Q: What does r2SCAN+rVV10 give for AlN in F-43m?
A: The ΔHf is -1.65 eV/atom.
Measurements on AlN (P63mc) find a formation enthalpy of -318 kJ/mol (298 K, Kubaschewski thermochemical tables).

Q: What does r2SCAN give for Bi2InMnHf2 in P4/mmm?
A: The ΔHf is -0.04 eV/atom.

Task: estimate the PBE result for B2 AuY in Pm-3m.
Answer: ΔHf -0.88 eV/atom

Task: estimate the PBE result for IrSrBa in F-43m.
Answer: ΔHf -0.09 eV/atom

Task: estimate the r2SCAN+rVV10 result for rock-salt SrTe in Fm-3m.
Answer: ΔHf -2.04 eV/atom

Task: estimate the r2SCAN result for Mo3U2Ge4 in P2_1/c.
Answer: ΔHf -0.33 eV/atom

Q: What does r2SCANh give for In2TiO5 in Pnma?
A: The ΔHf is -2.42 eV/atom.

Q: What does r2SCAN give for SnB2O5 in C2?
A: The ΔHf is -2.12 eV/atom.